{"formula": "As1 Na1 Sn1", "sg": "#186", "xc": "B3PW91", "calculated smallest direct gap [eV]": 1.394, "experiment": "smallest direct gap = 0.76 eV (powder, diffuse reflectance)"}
{"formula": "Li2GeF6", "sg": "P-31m", "xc": "r2SCAN meta-GGA", "lattice thermal conductivity along the c axis at 300 K [W/(m K)]": 5.386}